Simulation summary

We ran r²SCAN+D3(BJ)-ATM on NbP₂ (C2/m, monoclinic) ((001)-plane biaxial strain: +1%) and found that its strain energy per atom is 3.104 meV/atom and its average in-plane stress (σxx + σyy)/2 (tensile > 0) is 3.014 GPa. When HfSn2PtS8 (P3m1) is calculated with B1WC, the lowest photon energy hν with α ≥ 10 μm⁻¹ is 2.563 eV, the optical reflectance for 589 nm light is 27.95 %, the RI at 589 nm is 3.243, the absorption index k at 589 nm is 0.000, the RI at 193 nm is 2.817 and the absorption index k at 193 nm is 1.754. We ran DFT (LDA) on InGa4AlN6 (P3) (-1.5% uniaxial strain along [0001]) and found that its strain energy per atom is 2.629 meV/atom and its σ (uniaxial, tension positive) is -4.649 GPa. We ran MN15 on BaFLaS₂ (P4/nmm, tetragonal) (fixed BaLaSe₂F cell) and found that its calculated band gap is 2.96 eV. We ran DFT-PBEsol on Ca2PtO4 (Cmmm) (at 12 GPa) and found that its mean atomic volume is 13.0 Å3/atom. When HfTe₄V₂ (Cm, monoclinic) is calculated with MACE-MPA-0 (machine-learned potential), the wavenumber of the lowest-lying optical phonon at the Brillouin zone centre (negative if imaginary) is 56.54 cm⁻¹. When C₄H₅N₃O₂ (P1, triclinic) (+1.5% strain applied along the [100] axis) is calculated with HSE06+D3, the mean atomic volume is 9.6 Å3/atom. In the lab, unstrained C4H5N3O2 (P1) shows a volume of 9.69 Å³/atom (105 K, diffraction). We ran LDA+U on Li₈O₈PbSn (Amm2, orthorhombic) (fixed Li₈SnGeO₈ cell) and found that its hole eff. mass (directional harmonic avg.) is 1.148 m_e. We ran DFT (r2SCAN) on AgAlMgSe₃ (Cm, monoclinic) and found that its mean bond length between the Al site and its 4 nearest neighbours is 2.414 angstrom. We ran DFT (r2SCAN) on At₂Cl₂Cs₂Sn (I4/mmm, tetragonal) and found that its hole eff. mass (directional harmonic avg.) is 0.332 m_e. When AlLuPd (Pnma, orthorhombic) (-1.5% strain applied along the [001] axis) is calculated with DFT (r2SCAN), the density of states within about 0.4 eV of the Fermi energy is 0.428 states/eV per atom, the strain energy per atom is 1.059 meV/atom and the σ (uniaxial, tension positive) is -1.296 GPa. We ran WC on Ce₂H₂STe (P3̄m1, trigonal) and found that its net spin moment is 0.32 Bohr magnetons per atom.